Zn3SnSe4 (I-42m)
functional: PBEsol
mean atomic volume: 25.6 Å3/atom

Pt2Ge2TeSe (P21), -2% uniaxial strain along [010]
functional: PET-OMAD-S (machine-learned potential)
mean atomic volume: 19.2 Å3/atom

CdHg₄Se₃Te₂ (Cm)
functional: MACE-MPA-0 (machine-learned potential)
mean atomic volume: 33.4 Å3/atom

Nb₄Ga₃ (P6/mmm), [11̄00] axis strained uniaxially by +0.5%
functional: PBEsol
mean atomic volume: 16.1 Å3/atom

KBi₂NbS₆ (C2/m)
functional: SevenNet-0 (machine-learned potential)
mean atomic volume: 26.8 Å3/atom

HfPt₂S₂Se₄ (P3m1), -0.8% equibiaxial strain in (0001)
functional: r2SCAN+D3(BJ)
mean atomic volume: 21.7 Å3/atom

HfRh₅ (Cmmm), pressurized to 2 GPa
functional: PBEsol
mean atomic volume: 14.2 Å3/atom

C₆H₈N₂O₂ (P2₁/c)
functional: r2SCAN+D4
mean atomic volume: 8.5 Å3/atom
expt.: volume = 9.31 Å³/atom (293 K, diffraction)

ScIn3C3 (P63/mmc)
functional: r²SCAN
mean atomic volume: 15.5 Å3/atom

HfTa₂TiO₈ (P2/m), pressurized to 5 GPa
functional: r²SCAN
mean atomic volume: 11.5 Å3/atom

Ta2O5 (C2/m), -2.25% biaxial strain in the (010) plane
functional: SevenNet-l3i5 (machine-learned potential)
mean atomic volume: 18.1 Å3/atom
expt.: unstrained Ta2O5 (Pmmm): volume = 12.73 Å³/atom (diffraction)

PtPdPb₄ (P4/mmm)
functional: PBEsol
mean atomic volume: 24.9 Å3/atom